Computed values

Calculations on rhombohedral Ni₂BiPbO₆ (R3) with r2SCAN+U yield a bulk modulus of 140 GPa.
Calculations on orthorhombic RuSm₃ (Pnma) with r²SCAN yield a bulk modulus of 54 GPa.
With r²SCAN, we obtain for beta-AlF₃ a bulk modulus of 50 GPa. In the lab, AlF3 (R-3c) shows a bulk modulus of 53.06 GPa (powder, 295 K, diamond-anvil X-ray diffraction).
With r²SCAN, we obtain for monoclinic In₂Ag₃Ca (C2/m) a bulk modulus of 64 GPa.